DFT results

YLuV2O8 (I-4, tetragonal) by SevenNet-0 (machine-learned potential) → V/N 11.9 Å³/atom
NaH (R3m, rhombohedral) by BLYP → V/N 14.5 Å³/atom; vs measured: NaH (Fm-3m): volume = 14.53 Å³/atom (diffraction)
HfSeH2 (R3m, rhombohedral), -2.25% biaxial strain parallel to (0001) by vdW-DF3-opt1 → V/N 11.4 Å³/atom
GaZrN2 (C2/m) by HSE → V/N 11.3 Å³/atom
SnS2 (I4/mcm, tetragonal) by r²SCAN → V/N 22.6 Å³/atom
AgTaCl6 (R-3, rhombohedral), 1 GPa by HISS → V/N 24.7 Å³/atom
SiGe5N8 (Cc) by LDA → V/N 11.7 Å³/atom
ZrSiC2 (R3m, rhombohedral) by PBEsol0 → V/N 13.0 Å³/atom
Cr2N (P63/mmc, hexagonal) by revTPSS → V/N 9.1 Å³/atom; vs measured: Cr2N (P-31m): volume = 9.97 Å³/atom (diffraction)
NiCuAl2 (I-4m2) by GGA-PBEsol → V/N 12.4 Å³/atom
CaRuZn2 (P4/mmm, tetragonal) by optB88-vdW → V/N 17.4 Å³/atom
AuCd-type NbPt, uniaxial strain ∥ [001]: -0.8% by HSE → V/N 16.0 Å³/atom
Al6P2AsSb3 (P3m1) by r²SCAN → V/N 25.2 Å³/atom
rhombohedral NaN3, initial symmetry R3m by GGA-PBEsol → V/N 14.6 Å³/atom
CsScS2 (R3m) by HSE → V/N 25.9 Å³/atom
ordered Ga0.75Al0.25P0.25As0.75 (Pmm2, orthorhombic) by GFN1-xTB (tight binding) → V/N 23.1 Å³/atom